* ordered WS0.5Se1.5 in #187: hybrid DFT (HSE06) computed E_gap 1.12 eV
* K2TaNbO6 in #123, +1.5% shear, axes [110] and [001]: DFT (PBE) (remark: doubtful) effective mass of electrons 0.39 m₀
* NbMo3N4 in #187, (10-10) in-plane biaxial strain of +1%: DFT (PBE) electronic DOS in a window of about ±0.2 eV centered on the Fermi energy 0.354 states/eV per atom
* MnFe3 in P4/mmm: DFT (r2SCAN) electronic DOS in a window of about ±0.2 eV centered on the Fermi energy 0.595 states/eV per atom, ⟨vF⟩ 3.285 10⁵ m/s, DOS spin polarization near EF 26.56 %, highest spin magnetic moment among all atomic sites 2.544 Bohr magnetons
* ordered Al0.5Ga0.5P in #156: DFT (PBEsol) static relative permittivity 11.6
* CsH2SbO4 in #4, in the unit cell of CsH2PO4: DFT (PBE) static relative permittivity 7.7
* WTi3C4 in #166: PET-OMat-S (machine-learned potential) mean atomic volume 10.2 Å3/atom
* YbMn2Sb2 in #164, (0001) in-plane biaxial strain of -3%: DFT (PBEsol) (remark: 4f moments left out) net magnetic moment μ 0.00 μB per atom
* Sc2Y2AlN5 in #160, (0001) in-plane biaxial strain of +1.5%: DFT (PBEsol) perpendicular strain ε⊥ along the (0001) normal -0.716 %
* GaAlPSb in #25: r2SCAN+rVV10 lowest optical-branch frequency at the BZ center (negative for an imaginary mode) 57.96 cm^-1
* ordered Hf0.25Ti0.75Si in #6, (001) in-plane biaxial strain of -1%: DFT (r2SCAN) mean atomic volume 15.2 Å3/atom
* CuAsBr4 in #12, pressure: 1 GPa: MACE-MPA-0+D3(BJ) (machine-learned potential) mean atomic volume 25.0 Å3/atom
* B2 ZrCu, (001) in-plane biaxial strain of +1.5%: DFT (r2SCAN) ρ 7.418 g/cm^3, average distance from each atom to its closest neighbor 2.824 Å, smallest first-neighbour distance of zirconium 2.824 Å, maximum distance from Zr to its first-shell neighbors 2.824 Å, perpendicular strain ε⊥ along the (001) normal -2.462 %; vs experimental value: unstrained ZrCu (amorphous, metallic glass): density 7.33 g/cm³
* TlAlPAs in P3m1, on the lattice of InAlPAs: DFT (PBE) computed E_gap 0.00 eV
* Ge4S2SeTe in #6, (001) in-plane biaxial strain of +3%: GLLB-SC direction-averaged hole mass mh (harmonic mean) 1.675 m₀
* orthorhombic RuB2, +2% axial strain along [001] at fixed cross-section: MACE-MPA-0 (machine-learned potential) total energy per atom referenced to zero strain 7.346 meV/atom, uniaxial stress (tension positive) 12.79 GPa
* Fe2ScIn3S8 in R-3m, -0.75% biaxial strain in the (0001) plane: DFT (PBE) perpendicular strain ε⊥ along the (0001) normal 0.649 %
* CuSe3 in #123: PET-OMat-S (machine-learned potential) (remark: doubtful: it includes the strain energy of another functional's geometry) enthalpy of formation 0.11 eV atom⁻¹
* YInAlN3 in #4: SevenNet-l3i5 (machine-learned potential) enthalpy of formation -0.95 eV atom⁻¹
* Au2Bi2PNCl2 in #160, pressure: 1.5 GPa: rVV10 computed E_gap 0.00 eV
* Sc2InN3 in #164: DFT-LDA direction-averaged hole mass mh (harmonic mean) 0.399 m₀
* CaF2 in #136, (001) in-plane biaxial strain of +3.6%: PET-MAD-S 1.6+D3(BJ) (machine-learned potential) mean atomic volume 16.5 Å3/atom; vs experimental value: unstrained CaF2 (Fm-3m): volume 13.59 Å³/atom (298 K, diffraction)
* zinc-blende AlP, (111) in-plane biaxial strain of +1%: GW (G₀W₀@PBE) computed E_gap 2.26 eV; vs experimental value: unstrained AlP (F-43m): band gap 2.5 eV
* La2Ni4Zn3Ge3 in P6/mmm: AM05 electronic DOS in a window of about ±0.4 eV centered on the Fermi energy 0.538 states/eV per atom
* Ni2AsBr in P-6m2, at 10 GPa: DFT (PBE) mean atomic volume 15.1 Å3/atom
* hexagonal PtPb: WC electronic DOS in a window of about ±0.2 eV centered on the Fermi energy 0.526 states/eV per atom
* K2TiMoO6 in #38: hybrid DFT (HSE06) computed Eg^dir 2.545 eV
* cubic CuRh2O4, +1.5% axial strain along [110] at fixed cross-section: DFT (PBEsol) average distance from each atom to its closest neighbor 2.020 Å, smallest first-neighbour distance of rhodium 2.036 Å, maximum distance from Rh to its first-shell neighbors 2.038 Å
* SiO2 in Ima2, +2.25% biaxial strain in the (100) plane: HSE06@PBE computed E_gap 7.40 eV; vs experimental value: unstrained SiO2 (phase not stated): band gap 9.0 eV (indirect)
* NaGa4 in #139: DFT (r2SCAN) electronic DOS in a window of about ±0.2 eV centered on the Fermi energy 0.183 states/eV per atom
* Al in #225: DFT (PBEsol) mean atomic volume 16.2 Å3/atom; vs experimental value: volume 16.41 Å³/atom (diffraction)
* Co6TaGeSi in P-6, spins ferromagnetic: revTPSS electronic DOS in a window of about ±0.2 eV centered on the Fermi energy 1.047 states/eV per atom, DOS spin polarization near EF -42.10 %, highest spin magnetic moment among all atomic sites 0.725 Bohr magnetons